Simulation summary

Lu$_{2}$YLa$_{3}$O$_{9}$ (P3m1) (uniaxial [0001] strain of +0.5%) was studied in DFT-HSE06, where its cell volume per atom equals 14.7 Å³ per atom.
Within DFT-PBEsol, RuUSb$_{2}$ (P4/nmm) is found to have a cell volume per atom of 21.0 Å³ per atom.
RuP (Pnma) (under an applied pressure of 4 GPa) was studied in DFT-r2SCAN, where its cell volume per atom equals 13.2 Å³ per atom.
Pt$_{3}$SnZrSe$_{10}$ (P3m1) was studied in rVV10, where its cell volume per atom equals 23.6 Å³ per atom.
Within DFT-r2SCAN, Al$_{2}$Ga$_{2}$BAs$_{5}$ (R3m) is found to have a cell volume per atom of 21.1 Å³ per atom.
When C16H30Si2 (P-1) at ambient pressure is measured, the volume is 9.78 Å³/atom (178 K, diffraction). C$_{16}$H$_{30}$Si$_{2}$ (P-1) (under an applied pressure of 1.5 GPa) was studied in rVV10 (remark: doubtful: the cell isn't fully relaxed), where its cell volume per atom equals 8.1 Å³ per atom.
In the lab, TlSbF4 (P21/c) shows a volume of 18.04 Å³/atom (diffraction). Within SevenNet-0 (machine-learned potential), TlSbF$_{4}$ (C2) (remark: doubtful: it relaxed to a cell whose proportions differ from the given one's by over 8%) is found to have a cell volume per atom of 21.3 Å³ per atom.
Ba4CuAgAu2O8 (I4/mmm) (at 5 GPa) was studied in DFT-r2SCAN, where its cell volume per atom equals 16.5 Å³ per atom.
Measurements on unstrained PdTe2 (P-3m1) find a volume of 23.90 Å³/atom (113 K, diffraction). PdTe2 (P-3m1) (-3% biaxial strain in the (10-10) plane) was studied in DFT-PBEsol, where its cell volume per atom equals 23.3 Å³ per atom.
Within DFT-r2SCAN, Pd$_{3}$Rh$_{3}$ScY$_{5}$ (Imm2) is found to have a cell volume per atom of 20.1 Å³ per atom.
Within DFT-r2SCAN, Sn$_{3}$Si$_{4}$C$_{3}$ (R3m) is found to have a cell volume per atom of 17.9 Å³ per atom.
InAl3As2Bi2 (P3m1) was studied in DFT-PBEsol, where its cell volume per atom equals 28.4 Å³ per atom.
ZrSeTe (P3m1) (+1.2% biaxial strain in the (0001) plane) was studied in rev-vdW-DF2, where its cell volume per atom equals 28.0 Å³ per atom.
Within PET-OMAD-S (machine-learned potential), Zn$_{2}$BeMg$_{3}$S$_{6}$ (Cm) is found to have a cell volume per atom of 19.9 Å³ per atom.
In the lab, ZnSrO2 (Pnma) shows a volume of 13.90 Å³/atom (diffraction). Within DFT-PBEsol, ZnSrO$_{2}$ (R-3m) is found to have a cell volume per atom of 18.6 Å³ per atom.
Within GAM, NiMn$_{4}$Ta$_{5}$ (P4/mmm) ((001)-plane biaxial strain: +1%) is found to have a cell volume per atom of 14.5 Å³ per atom.
NiPd$_{5}$Al$_{6}$ (Immm) was studied in DFT-PBEsol, where its cell volume per atom equals 13.7 Å³ per atom.
Pd$_{6}$SbTe$_{2}$ (I4mm) ((001)-plane biaxial strain: +0.5%) was studied in DFT-r2SCAN, where its cell volume per atom equals 19.3 Å³ per atom.
Bi$_{6}$O$_{8}$S (R-3) was studied in MACE-MPA-0 (machine-learned potential), where its cell volume per atom equals 18.1 Å³ per atom.
TaAs (I4$_{1}$md) (uniaxial [100] strain of +2%) was studied in DFT-PBEsol, where its cell volume per atom equals 17.1 Å³ per atom.
FeTa$_{5}$ (P4/mmm) was studied in EAM (force field), where its cell volume per atom equals 16.6 Å³ per atom.
AlRuMg (Amm2) was studied in vdW-DF3-opt1, where its cell volume per atom equals 14.8 Å³ per atom.
As measured, unstrained SnCu3 (Cmcm) has a volume of 14.27 Å³/atom (293 K, diffraction). Within DFT-PBEsol, SnCu$_{3}$ (P6$_{3}$/mmc) ((11-20)-plane biaxial strain: +2.4%) is found to have a cell volume per atom of 14.2 Å³ per atom.
Within DFT-r2SCAN, MgHf5 (P-62m) is found to have a cell volume per atom of 22.0 Å³ per atom.